Calculated properties

HSE run on chromium monoselenide (space group P6₃/mmc, hexagonal) finished: magnetic moment = 2.00 Bohr magnetons per atom
PBEsol+D3(BJ) run on demicheleite-(Cl) (bismuth sulfide chloride) finished: calculated band gap = 1.70 eV [observed: band gap 1.89 eV (experimental value quoted from Springer Materials)]
r2SCAN+SOC run on Nb3InN (space group Cmcm) finished: formation energy per atom = -0.57 eV/atom
DFT-LDA run on Sn₃SSe₂Te₃ (space group P3m1, trigonal) finished: density of states N(E) averaged over approximately EF ± 0.2 eV = 0.328 states/eV per atom
GGA-PBEsol run on HfTa2C (space group Cmmm), Cmmm order with 44% unlike pairs finished: formation energy per atom = -0.31 eV/atom
EAM (force field) run on intermetallic ZrAu₈ (space group I4/mmm, tetragonal) finished: c44 = 36.15 GPa, Poisson's ratio from the Hill-averaged bulk and shear moduli = 0.432, longitudinal sound velocity vl (polycrystalline) = 3.148 km/s, speed of sound (shear waves, polycrystal) = 1.088 km/s, Debye temperature from elastic constants = 140.5 K
vdW-DF-C09 run on carbon ditelluride (space group Cmce, orthorhombic) finished: V/N = 31.3 Å^3/atom
HSE run on Pb₃SnSe₄ (lead tin selenide) (space group C2/m, monoclinic), under 2 GPa finished: calculated band gap = 0.32 eV
r²SCAN run on orthorhombic-I ZrO2 (space group Pbca), +1.6% biaxial strain in the (001) plane, other dimensions held finished: hole conductivity effective mass (directional harmonic mean) = 2.182 mₑ, half-trace of the in-plane stress tensor (compression negative) = 7.764 GPa
r²SCAN run on intermetallic YHf₂Al₄ (space group I4/mmm, tetragonal), +1.6% biaxial strain parallel to (001) finished: unit cell dimension a = 7.101 Å, unit-cell edge length c = 5.687 Å, mass density = 6.413 g/cm³, mean nearest-neighbor separation = 2.823 Å, shortest Y nearest-neighbour distance = 3.078 Å, maximum first-shell bond length around yttrium = 3.078 Å
HSEsol run on Sc2Ni9Ga (space group P4/mmm), +1.2% biaxial strain in the (001) plane (remark: doubtful) finished: strain energy per atom = 2.116 meV atom⁻¹, half-trace of the in-plane stress tensor (compression negative) = 2.359 GPa
PET-MAD-S 1.6 (machine-learned potential) run on intermetallic CaYZn₂Ga₂ (space group P3̄m1, trigonal), +1% biaxial strain parallel to (0001) finished: V/N = 21.1 Å^3/atom
r2SCAN+D3(BJ) run on As4Se2S3 (space group C2/c), -2.4% uniaxial strain along [100] (remark: doubtful) finished: extinction coefficient k at 589 nm = 0.909
PET-OMat-S (machine-learned potential) run on intermetallic ZrIrZn₅ (space group P4/mmm, tetragonal) finished: V/N = 17.2 Å^3/atom
vdW-DF-C09 run on intermetallic LaPtGa₂ (space group Cmcm, orthorhombic) finished: density of states N(E) averaged over approximately EF ± 0.2 eV = 0.652 states/eV per atom
r2SCAN+D3(BJ) run on Cu₂WCl₆ (copper tungsten chloride) (space group R3, rhombohedral) finished: mass density = 4.512 g/cm³, mean nearest-neighbor separation = 2.240 Å, unit cell dimension a = 6.266 Å, unit-cell edge length c = 17.00 Å, mean distance d_avg of the 6 nearest atoms from the W site = 2.369 Å
GGA-PBEsol run on Be2ZnSe2Te (space group I-4m2) finished: mass density = 5.002 g/cm³, mean nearest-neighbor separation = 2.319 Å, unit cell dimension a = 3.858 Å, unit-cell edge length c = 16.46 Å, mean distance d_avg of the 4 nearest atoms from the Be site = 2.339 Å
GGA-PBEsol run on SrP (strontium phosphide) (space group C2/m, monoclinic) finished: density of states N(E) averaged over approximately EF ± 0.2 eV = 0.543 states/eV per atom
GGA-PBEsol run on intermetallic Y₂HgAl (space group P4/mmm, tetragonal), in the Y₂ZnAl lattice finished: c13 = 83.69 GPa, c33 = 114.1 GPa, c44 = 66.67 GPa, Poisson's ratio from the Hill-averaged bulk and shear moduli = 0.316, longitudinal sound velocity vl (polycrystalline) = 4.343 km/s, speed of sound (shear waves, polycrystal) = 2.251 km/s
r²SCAN run on Ag₂Al₂S₃Te (space group C2, monoclinic), uniaxial ε_[001] = +1.6%, ε⊥ = 0 finished: strain energy per atom = 1.476 meV atom⁻¹, applied uniaxial stress (σ > 0 for tension) = 1.301 GPa
HSE run on coesite (SiO2) (space group C2/c), +0.8% biaxial strain in the (010) plane finished: V/N = 11.7 Å^3/atom [observed: unstrained SiO2 (C2/c): volume 11.39 Å³/atom (diffraction)]
optB88-vdW run on PbHg₄SeTe₄ (space group Imm2, orthorhombic) finished: V/N = 36.2 Å^3/atom
SCAN run on B2 nickel monoaluminide (remark: doubtful: it includes the strain energy of another functional's geometry) finished: formation energy per atom = -0.79 eV/atom [observed: formation enthalpy -120 kJ/mol (thermochemical measurement)]
HSE06+D3(BJ) run on ordered TiSe₁.₅Te₀.₅ (space group P6̄m2, hexagonal), [0001] axis strained uniaxially by +2.4% finished: calculated band gap = 0.00 eV
rev-vdW-DF2 run on TiRe₂S₄Se₂ (space group P3m1, trigonal), under 2 GPa finished: density of states N(E) averaged over approximately EF ± 0.2 eV = 0.689 states/eV per atom
DD-r2SCANH run on C3H9ClSn (space group P21/m) finished: calculated lowest direct bandgap = 8.100 eV
rVV10 run on dolomite CaMgC₂O₆ (space group R3̄, rhombohedral) (remark: doubtful) finished: hole conductivity effective mass (directional harmonic mean) = 3.991 mₑ
r²SCAN run on intermetallic Hf₅Hg₄Al (space group P4/mmm, tetragonal), in the Hf₅Zn₄Al lattice finished: density of states N(E) averaged over approximately EF ± 0.2 eV = 0.447 states/eV per atom
vdW-DF2 run on AgCuAu3Sn3 (space group P3m1), -1.5% biaxial strain in the (10-10) plane finished: density of states N(E) averaged over approximately EF ± 0.2 eV = 0.375 states/eV per atom
r²SCAN run on BaYMn₂O₆ (barium yttrium manganese oxide) (space group P4/mmm, tetragonal) finished: magnetic moment = 0.70 Bohr magnetons per atom
WC run on Ge2SnS3 (space group P-3m1) finished: calculated band gap = 0.00 eV
HSE06+D3 run on face-centered cubic Rn finished: electron effective mass m* = 0.37 mₑ